Formula	Space group	System	Method	Remark	Result	experiment
α-AlF3	-	-	PET-OMat-S+D3(BJ) (machine-learned potential)	-	volume 11 Å³ per atom	volume 10.92 Å³/atom (diffraction)
intermetallic Fe2CoPt	Pmmm, No. 47	-	PBEsol	-	formation energy -0.1 eV per atom	-
IrCo2Ni	P4/mmm	-	r2SCAN	not the ground state	density of states within about 0.2 eV of the Fermi level 0.984 states/eV per atom; mean Fermi velocity 3.283 10⁵ m/s; spin polarisation near the Fermi level -48.39 %; largest spin moment on one atom 2.006 μB	-
Sn2Si3Ge5	C2, No. 5	-	PBEsol	-	volume 24 Å³ per atom	-
Al7CCl12	R-3, No. 148	-	PBE	-	density 2.354 g/cm³; mean distance to the nearest neighbour 2.338 Å; lattice constant a 13.33 Å; lattice constant c 8.612 Å; mean distance from the Al site to its 6 nearest neighbours 2.488 Å	-
tantalum titanium silicide TaTiSi2	R-3m, No. 166	-	PET-OMat-S (machine-learned potential)	-	formation energy -0.3 eV per atom	-
w-BN	P63mc, No. 186	-1.5% uniaxial strain along [0001]	PBEsol	-	electron effective mass 0.40 electron masses	-
Na2NiO2F	P-3m1, No. 164	-	PBE+U	-	volume 11 Å³ per atom	-
HfSiO4	C2/m, No. 12	-	PBEsol	-	lowest optical phonon at the zone centre (negative if imaginary) -106.3 cm⁻¹	-
W2CrO9	Cmmm	-	PBE	-	density 5.821 g/cm³; mean distance to the nearest neighbour 1.866 Å; lattice constant a 5.315 Å; lattice constant b 15.96 Å; lattice constant c 3.792 Å; mean distance from the Cr site to its 6 nearest neighbours 1.841 Å	-
calcium lanthanum gallium oxide CaLaGaO4	I4mm, No. 107	-	MACE-MPA-0 (machine-learned potential)	-	volume 13 Å³ per atom	CaLaGaO4 (Pna21): volume 15.49 Å³/atom (diffraction)
Sb4Se3Te3	-	2D sheet, +1.5% biaxial strain in its plane	PET-MAD-S 1.6 (machine-learned potential)	-	energy relative to the unstrained cell 2.980 meV/atom; mean in-plane stress, positive in tension 1.041 N/m	-
tungsten molybdenum rhenium selenide W2MoReSe8	Pmm2, No. 25	-	PET-OMat-S (machine-learned potential)	doubtful: it includes the strain energy of another functional's geometry	formation energy -0.5 eV per atom	-
lead tin selenide PbSnSe3	-	2D sheet, +1.2% uniaxial strain in its plane, at right angles to a shortest lattice vector	PBE	-	density of states within about 0.2 eV of the Fermi level 0.337 states/eV per atom	-
In3Al3N5P	P3m1, No. 156	+0.75% biaxial strain in the (0001) plane	r2SCAN	-	energy relative to the unstrained cell 1.223 meV/atom; mean in-plane stress, positive in tension 1.970 GPa	-
HfSnS2Se2	Cm, No. 8	+1.6% biaxial strain in the (001) plane	PBEsol	-	lattice constant a 13.02 Å; lattice constant b 7.599 Å; lattice constant c 7.314 Å; density 5.778 g/cm³; mean distance to the nearest neighbour 2.585 Å; shortest distance from S to its first shell of neighbours 2.485 Å	-
SrBiS2F	-	2D sheet	PBEsol	-	ionization energy 5.2 eV	-
hafnium zirconium niobium oxide Hf2ZrNbO8	C222, No. 21	-	MACE-MPA-0 (machine-learned potential)	-	shear modulus (Hill average) 43.10 GPa; Young's modulus (Hill average) 117.8 GPa; Poisson's ratio (Hill average) 0.367; longitudinal speed of sound in a polycrystal 5.609 km/s; transverse speed of sound in a polycrystal 2.571 km/s; elastic Debye temperature 356.2 K	-
beryllium mercury zinc telluride BeHgZn2Te4	Pm, No. 6	+4.5% biaxial strain in the (001) plane	PBEsol	-	energy relative to the unstrained cell 29.48 meV/atom; mean in-plane stress, positive in tension 3.625 GPa	-
CsKBr2	P-3m1	-	PBE	-	formation energy -1.8 eV per atom	-
cadmium zinc telluride CdZnTe2	Pmm2, No. 25	+0.5% biaxial strain in the (001) plane	PBEsol	-	hole mass (harmonic mean over directions) 0.150 m_e	-
hafnium zirconium tin oxide HfZr2SnO8	C222, No. 21	-	MACE-MPA-0+D3(BJ) (machine-learned potential)	without LO-TO splitting	highest zone-center phonon 721 cm⁻¹	-
GaAl2As3	I-4m2	+2% uniaxial strain along [001], other dimensions held	PBEsol	-	calculated smallest direct gap 1.095 eV	-
gold iodide AuI	-	2D sheet	PBE0@PBE	-	electron affinity 2.3 eV	-